Computed values

Q: What does PBEsol give for orthorhombic HfO₂ (Pca2₁) (-0.8% axial strain in the [010] direction)?
A: The lattice constant a is 5.219 Å, the lattice constant b is 4.958 Å, the lattice constant c is 5.031 Å, the density is 10.74 g/cm³, the mean distance to the nearest neighbour is 2.049 Å and the shortest distance from Hf to its first shell of neighbours is 2.020 Å.
Measurements on unstrained HfO2 (phase not stated) find a density of 10.108 g/cm³ (X-ray diffraction).

Q: What does PBE give for Hf3SnO8 (Amm2)?
A: The volume is 11.6 Å³/atom.

Q: What does TPSS give for ZrPCl (P-4m2)?
A: The calculated smallest direct gap is 0.843 eV.

Task: estimate the PBE0 result for antifluorite Mg2Sn (Fm-3m) (at 6 GPa).
Answer: calculated band gap 0.93 eV
Measurements on Mg2Sn (antifluorite, Fm-3m) at ambient pressure find a band gap of 0.35 eV (0 K).

Task: estimate the PBEsol result for Pb4S3Se (R-3m).
Answer: calculated band gap 0.18 eV

Q: What does PET-OMat-S (machine-learned potential) give for tetragonal ordered Ga₀.₅Al₀.₅Sb (P4̄m2)?
A: The elastic constant C44 is 37.54 GPa, the Poisson's ratio (Hill average) is 0.245, the Vickers hardness (empirical estimate) is 4.462 GPa, the longitudinal speed of sound in a polycrystal is 4.321 km/s, the transverse speed of sound in a polycrystal is 2.511 km/s and the elastic Debye temperature is 266.6 K.
In experiments on Ga0.5Al0.5Sb (alloy, F-43m), the Knoop hardness is 335 kgf/mm² (polycrystal).

Q: What does HSE06@PBE give for a two-dimensional crystal of InSe?
A: The calculated band gap is 2.44 eV.

Q: What does rSCAN give for trigonal ordered ReS₀.₂₅Se₀.₂₅Te₁.₅ (P3m1) (remark: doubtful)?
A: The magnetic moment is 0.29 μB/atom.

Task: estimate the WC result for CaC2-type BaO₂ (-1% axial strain in the [100] direction).
Answer: electron effective mass 0.54 m_e

Q: What does SevenNet-0 (machine-learned potential) give for orthorhombic In₆P₅As (C222) (biaxial ε∥ = -1.2%, (001) plane)?
A: The volume is 26.4 Å³/atom.

Task: estimate the vdW-DF-cx result for monoclinic TiNi₃Si₃Ge (Pm).
Answer: formation energy -0.37 eV/atom

Q: What does PBE give for rhombohedral ordered SnS₀.₅Se₀.₅ (R3̄m)?
A: The volume is 26.4 Å³/atom.

Q: What does rev-vdW-DF2 give for rhombohedral CdSnS₂ (R3m)?
A: The formation energy is -0.42 eV/atom.

Task: estimate the PBE result for trigonal GaAl₂N₃ (P3m1) (biaxial ε∥ = +3%, (0001) plane).
Answer: energy relative to the unstrained cell 26.18 meV/atom and mean in-plane stress, positive in tension 12.16 GPa

Q: What does HSE06@PBE give for a two-dimensional crystal of MoTe₂?
A: The calculated band gap is 1.68 eV.

Q: What does mBJ give for monoclinic ordered In₀.₅Al₀.₅P (Cm)?
A: The calculated band gap is 2.36 eV.
Experiment gives In0.5Al0.5P (zincblende random alloy, F-43m) a smallest direct gap of 2.6 eV (film, low-temperature optical absorption).

Task: estimate the PET-OMAD-S (machine-learned potential) result for chalcopyrite AgGaSe₂.
Answer: lowest optical phonon at the zone centre (negative if imaginary) 22.07 cm⁻¹

Task: estimate the SevenNet-0 (machine-learned potential) result for tetragonal ordered Hf₀.₂₅Zr₀.₂₅Ti₀.₅O₂ (I4̄m2).
Answer: volume 12.6 Å³/atom

Q: What does PBE give for monoclinic Ge₂SiN₄ (P2₁/m) (+3% equibiaxial strain in (001), other strain components zero)?
A: The hole mass (harmonic mean over directions) is 1.281 m_e and the mean in-plane stress, positive in tension is 12.18 GPa.

Task: estimate the PET-MAD-S 1.6 (machine-learned potential) result for trigonal HfSiC₂ (P3m1) (biaxial ε∥ = +3%, (0001) plane).
Answer: volume 13.7 Å³/atom

Task: estimate the PBE+D3(BJ) result for orthorhombic GaB₃N₂P₂ (Imm2) (remark: doubtful).
Answer: lattice constant b 14.91 Å

Q: What does PBE give for monoclinic ordered Ge₀.₂₅Si₀.₇₅ (Cm) (-1% axial strain in the [001] direction)?
A: The longest distance from Ge to its first shell of neighbours is 2.483 Å and the mean transverse strain is 0.172 %.

Task: estimate the GFN1-xTB (tight binding) result for 2H-Ge (+3% shear, axes [11̄00] and [0001]) (remark: without LO-TO splitting).
Answer: highest zone-center phonon 233 cm-1
Measurements on unstrained Ge (4-layer polytype, P63/mmc) find a highest zone-centre phonon of 299 cm⁻¹ (powder, Raman).

Q: What does PBE give for VCo4Ni3Al18 (Cm)?
A: The formation energy is -0.41 eV/atom.

Task: estimate the PBEsol result for monoclinic ordered AlP₀.₂₅As₀.₇₅ (Cm).
Answer: longitudinal speed of sound in a polycrystal 6.151 km/s, transverse speed of sound in a polycrystal 3.411 km/s and elastic Debye temperature 402.1 K

Task: estimate the GW (G₀W₀@PBE) result for SnPtS4 (P-3m1) (+0.75% biaxial strain in the (0001) plane).
Answer: calculated smallest direct gap 1.827 eV

Q: What does PBEsol give for tetragonal Cs₆CoZnCl₁₀ (I4̄2m) (-1.6% axial strain in the [110] direction)?
A: The volume is 32.8 Å³/atom.

Task: estimate the r²SCAN result for tetragonal Ba₃Ti₂SnO₉ (P4/mmm) (pressurized to 4 GPa).
Answer: volume 13.0 Å³/atom

Task: estimate the r²SCAN result for WRuO4 (Cmmm).
Answer: density of states within about 0.2 eV of the Fermi level 0.422 states/eV per atom

Q: What does PBE give for cubic diamond (C)?
A: The shear modulus (Hill average) is 519.3 GPa, the Young's modulus (Hill average) is 1115 GPa, the elastic constant C11 is 1053 GPa, the elastic constant C12 is 126.4 GPa and the elastic constant C44 is 560.3 GPa.
When it is measured, the shear modulus is 532.23 GPa (cubic, 298 K, quasi-isotropic), the Young's modulus is 1143 GPa (single crystal), the C11 is 1100 GPa (diamond, single crystal, accuracy about 10 per cent, diffuse X-ray scattering), the C12 is 124 GPa (single crystal, 300 K) and the C44 is 578 GPa (single crystal, 300 K).

Task: estimate the PBEsol result for tetragonal La₂NiTi₃O₁₀ (I4̄m2) (biaxial ε∥ = -1.5%, (110) plane).
Answer: volume 11.3 Å³/atom

Task: estimate the PBE result for monoclinic SnHfSiO₆ (P2) (biaxial ε∥ = -2%, (001) plane).
Answer: volume 20.0 Å³/atom